Computed values

At the PBE level, anti-CdI2-type OTi2 (#164) (compare: structure) shows a DFT-PBE atomic volume of 12.31 Å3/atom and a PBE formation energy of -1.800 eV atom⁻¹.
At the r2SCAN+rVV10 level, rhombohedral LiTe2Y (#166) shows a D_calc of 5.12 g/cm^3 and a cohesive energy of 4.28 eV atom⁻¹.
At the HSE06 level, tetragonal ClFRb (#139) shows a calculated minimum vertical gap between the valence and conduction bands of 4.64 eV.
At the r2SCAN level, orthorhombic F4NaRh (#65) shows a D_calc of 4.23 g/cm^3, an E_compound − E_competing phases of 36 meV/atom and a cohesive energy of 3.88 eV atom⁻¹.
At the r2SCAN with independent particles and HSE06's gap, at long wavelengths level, tetragonal KLiSe (#129) shows a Δn(ω→0) in the IPA of 0.013 and a static refractive index in the independent-particle approximation of 1.97.
According to r2SCAN, RuOs3Si4 (R3) has a net spin moment of 0.0 Bohr magnetons per atom.
At the r2SCAN level, NbO2 (P63/mmc) (remark: the magnetic order is undecided) shows a net spin moment of 0.0 Bohr magnetons per atom.
At the r2SCAN level, monoclinic BCl3H4Li4 (#9) shows a V/N of 14 Å3/atom.
According to HSE06, triclinic Br11Ge4Li3 (#2) has a calculated minimum vertical gap between the valence and conduction bands of 3.00 eV.
According to r2SCAN+rVV10, rhombohedral CdO3Zr (#148) has a D_calc of 6.36 g/cm^3, an E_compound − E_competing phases of 47 meV/atom and a cohesive energy of 5.93 eV atom⁻¹.
At the r2SCAN+rVV10 level, AgAlS2 (R3m) shows a V/N of 18 Å3/atom. As measured, AgAlS2 (P3m1) has a volume of 18.14 Å³/atom (diffraction).
According to a symmetry test for polarity (on r2SCAN+rVV10's structure), trigonal As2LaLi3 (#164) has an intrinsic coercive electric field E_c of 0.0 MV/cm.